Calculated properties

tetragonal lanthanum yttrium aluminum oxide (LaYAl2O6) [P4/mmm] by HSE → computed minimum vertical band gap 5.057 eV
SiO2 [P21/c], -1.5% biaxial strain in the (100) plane by GGA-PBEsol → computed minimum vertical band gap 5.648 eV; vs experiment: unstrained SiO2 (P42/mnm): optical gap = 8.75 eV (single crystal, 290 K, optical absorption threshold)
tetragonal BeCu2GeO4 [I-4] by HSE (remark: doubtful) → computed minimum vertical band gap 1.502 eV
monoclinic Sn3Pb3S2Te4 [Pm], under uniaxial strain of +1% in the [100] direction, other dimensions fixed by HSE → computed minimum vertical band gap 0.367 eV
rhombohedral cadmium zinc selenide (Cd5Zn2Se7) [R3m] by GGA-PBEsol → computed minimum vertical band gap 0.509 eV
dolomite (CaMgC2O6), +0.8% uniaxial strain parallel to [11-20] by rev-vdW-DF2 → computed minimum vertical band gap 5.430 eV
orthorhombic copper iridium tin selenide (CuIrSnSe4) [Imma] by LDA → computed minimum vertical band gap 0.254 eV
BaSrAl4O4Se4 [C222] by r²SCAN → computed minimum vertical band gap 3.283 eV
trigonal In7GaSe4S4 [P3m1], +1.5% uniaxial strain parallel to [0001] by rev-vdW-DF2 → computed minimum vertical band gap 0.516 eV
rhombohedral Co4As4Te3Se [R3], fixed Ir4As4Te3Se cell by HSE → computed minimum vertical band gap 1.301 eV, hole effective mass (harmonic mean over directions) 0.265 mₑ
monoclinic potassium rubidium silver bromide (KRb5Ag2Br4) [C2/m] by DD-PBE0+SOC → computed minimum vertical band gap 3.305 eV
orthorhombic Cs2Rb2NiPdSe4 [Pmm2] by HSE → computed minimum vertical band gap 2.407 eV, hole effective mass (harmonic mean over directions) 1.014 mₑ
triclinic C7H7BrN2S [P-1] by HSE06+D3 → computed minimum vertical band gap 4.419 eV
orthorhombic magnesium mercury zinc sulfide (MgHgZn3S5) [Imm2], fixed MgHgZn3Se5 cell by GGA-PBEsol → computed minimum vertical band gap 0.910 eV
cubic strontium calcium yttrium oxide (SrCaY4O8) [F-43m], biaxial ε∥ = -1.6%, (001) plane by GGA-PBEsol → computed minimum vertical band gap 4.248 eV
hexagonal Te2Se [P63mc], +3% uniaxial strain parallel to [0001] by HSE06+D3 → computed minimum vertical band gap 0.991 eV, energy relative to the unstrained structure 1.354 meV per atom, uniaxial stress (tension positive) 0.501 GPa
rock-salt calcium oxide by HSE → computed minimum vertical band gap 5.744 eV; vs experiment: smallest direct gap = 7.08 eV (assigned to Γ though others put the least direct gap at X, at an unstated temperature)
rhombohedral lead cadmium tin telluride (Pb2CdSnTe4) [R3m], -1.5% uniaxial strain parallel to [0001] by LDA → computed minimum vertical band gap 0.547 eV
tetragonal Ag2AlBO4 [I-4] by HSE → computed minimum vertical band gap 2.878 eV
PbSn2Mg2Te5 [I4mm], +3% uniaxial strain along [110] by WC → computed minimum vertical band gap 0.599 eV
SbAlO3 [R3m] by rSCAN → computed minimum vertical band gap 3.575 eV
trigonal La2CI2 [P-3m1], fixed Y2CI2 cell by HSE06+D3(BJ) → computed minimum vertical band gap 0.580 eV
orthorhombic PbH3Br [Cmc21] by r2SCAN-L → computed minimum vertical band gap 3.437 eV
MgTe [R3m] by HSE → computed minimum vertical band gap 3.301 eV, polycrystalline shear modulus in the Voigt-Reuss-Hill approximation 13.25 GPa, E_VRH 35.52 GPa, elastic stiffness constant C11 56.32 GPa, elastic stiffness constant C12 29.90 GPa, elastic stiffness constant C13 24.99 GPa; vs experiment: MgTe (F-43m): band gap = 3.6 eV
triclinic C16H10HgN4O2 [P-1], under an applied pressure of 1 GPa by M06-SX → computed minimum vertical band gap 2.883 eV
BaLaAlO4 [I4mm], on the lattice of BaLaFeO4 by HSE → computed minimum vertical band gap 4.564 eV
rhombohedral La2GeI2 [R-3m], under an applied pressure of 8 GPa by r2SCAN+rVV10 (remark: doubtful: the gap is so narrow that the bands may be crossed or inverted) → computed minimum vertical band gap 0.147 eV
Li2MgSiS2Te2 [C2] by SG4 → computed minimum vertical band gap 2.242 eV
wurtzite germanium carbide by HSE → computed minimum vertical band gap 4.012 eV
KGaS2 [C2] by HSE → computed minimum vertical band gap 4.169 eV
InGa4Al2As7 [R3m] by PBEsol+D3 → computed minimum vertical band gap 0.264 eV
tetragonal rubidium copper titanium sulfide (Rb2Cu2TiS4) [P42/mcm] by HSE → computed minimum vertical band gap 3.026 eV